Simulation summary

## VSSe, free-standing 2D crystal, 180°-twisted bilayer, Se-on-Se stacking
PBE+D3(BJ) results
remark: doubtful
work function: 5.49 eV

## hexagonal BaAgBi [P63/mmc, no. 194]
PET-OMAD-S (machine-learned potential) results
C44: 20.20 GPa
ν_VRH: 0.239
isotropic aggregate V_P: 2.899 km s⁻¹
shear sound speed (polycrystalline): 1.698 km s⁻¹
Debye temperature from elastic constants: 176.4 K
expt.: Debye temperature = 173 K (single crystal, calorimetric, low-temperature Cp/T fit with T^3 and T^5 terms)